First-principles data

| crystal | space group | theory | computed band gap Eg [eV] | measured |
|---|---|---|---|---|
| rhombohedral YSc2Rh9 | R-3m, No. 166 | HSE06 | 0.00 | - |
| Y3Ru2Ga9 | Immm | r2SCAN | 0.00 | - |
| tetragonal Rb2Cu2TiS4 | P42/mcm, No. 132 | HSE06 | 2.64 | band gap 2.19 eV (optical absorption) |
| tetragonal CsKTe | P4/nmm, No. 129 | HSE06 | 2.85 | - |